Simulation summary

B2 CoFe (Pm-3m), +2.4% uniaxial strain along [001], other dimensions held by GGA-PBE → magnetic moment 2.28 μB/atom [experiment: unstrained CoFe (CuZn type, Pm-3m): saturation moment per atom 2.35 μB (0 K, ordered state)]
O6ReScSr2 (Fm-3m, no. 225), under biaxial strain of +2.25% in the (001) plane, other dimensions fixed by r²SCAN (remark: doubtful) → magnetic moment 0.20 μB/atom
HfO4V (Cmmm, no. 65), under 2 GPa by GGA-PBEsol → magnetic moment 0.17 μB/atom
FeMn5Sn2 (Amm2, no. 38), +2% uniaxial deformation along [010] by GGA-PBE → magnetic moment 1.29 μB/atom
MnO2Zn (P-6m2, no. 187) by GGA-PBEsol (remark: not the ground state) → magnetic moment 1.23 μB/atom
Al7CoCu4Ir4 (Cmm2, no. 35), under biaxial strain of -0.75% in the (100) plane by DFT-LDA → magnetic moment 0.12 μB/atom
Ag2F7InNi weberite by PBE+U → magnetic moment 0.00 μB/atom [experiment: saturation moment per atom 0.00255 μB (spontaneous moment, extrapolated to 0 K, magnetisation)]
Ni (Fm-3m) by GGA-PBEsol → magnetic moment 0.62 μB/atom [experiment: saturation moment per atom 0.606 μB (at absolute zero)]
vanadium(III) oxychloride (VOCl) (Pmmn, no. 59), under biaxial strain of +2.25% in the (001) plane by rev-vdW-DF2 → magnetic moment 0.67 μB/atom
CoPd3Ni2 (C2/m), -3% uniaxial strain along [001] by GGA-PBEsol → magnetic moment 0.71 μB/atom
CuAl2-type chromium diantimonide (I4/mcm, no. 140), antiferromagnetic order between adjacent (001) planes by DFT-LDA → magnetic moment 0.00 μB/atom [experiment: CrSb2 (I4/mcm): saturation moment per atom 0.4 μB (saturation moment)]
MoS4V (P-6m2, no. 187) by r²SCAN → magnetic moment 0.16 μB/atom
cesium chromium tribromide (CsCrBr3) (C2/m, no. 12) by GGA-PBE → magnetic moment 0.80 μB/atom
CdNiO2 (Pmmm, no. 47) by LAK → magnetic moment 0.00 μB/atom
Fe2PtNi5 (Pmmm), -3% biaxial strain in the (001) plane, other dimensions held by GGA-PBE → magnetic moment 1.16 μB/atom
MgFe2O4 (Fd-3m) by r²SCAN (remark: not the ground state) → magnetic moment 1.43 μB/atom [experiment: saturation moment per atom 0.157 μB (spinel, 0 K)]
CaCr2O4 (Fd-3m), spins ferromagnetic by LDA+U → magnetic moment 0.86 μB/atom
Co4FeMnNi2 (P3m1, no. 156), under biaxial strain of -2% in the (0001) plane by GGA-PBEsol → magnetic moment 1.03 μB/atom
B2Co3Pd (Fmm2, no. 42) by RPBE → magnetic moment 0.53 μB/atom
CCo6Ge4 (P6_3/mmc, no. 194) by GGA-PBE → magnetic moment 0.00 μB/atom
CoIr (R-3m, no. 166) by GGA-PBEsol (remark: doubtful) → magnetic moment 0.70 μB/atom
MoNbS6V2 (R3, no. 146) by GGA-PBEsol → magnetic moment 0.05 μB/atom
BiFeLaO6Sc (R3, no. 146), under biaxial strain of +0.8% in the (0001) plane by GGA-PBEsol → magnetic moment 0.50 μB/atom
Ba4VTaO8 (C2/m) by PBE+U → magnetic moment 0.13 μB/atom
CoCuNb2 (P4/mmm, no. 123), -3% uniaxial deformation along [110] by GGA-PBE → magnetic moment 0.00 μB/atom
TaVSe5 (I4mm), at 2 GPa by GGA-PBE (remark: doubtful) → magnetic moment 0.04 μB/atom
BiFeAl2O6 (R3) by GGA-PBE (remark: not the ground state) → magnetic moment 0.50 μB/atom
cobalt(II) oxide (CoO) (P6_3/mmc, no. 194), fixed FeO cell by GGA-PBEsol → magnetic moment 0.00 μB/atom
Ni2Pt (I4/mmm, no. 139) by GGA-PBEsol → magnetic moment 0.53 μB/atom
EuPbS2 (R-3m, no. 166) by r²SCAN → magnetic moment 1.75 μB/atom
Au3Pd2Pt2Rh (P2/m, no. 10), under biaxial strain of -2% in the (001) plane by GGA-PBE (remark: doubtful) → magnetic moment 0.00 μB/atom
EuIn2Si2 (P4mm, no. 99) by PW91 → magnetic moment 1.40 μB/atom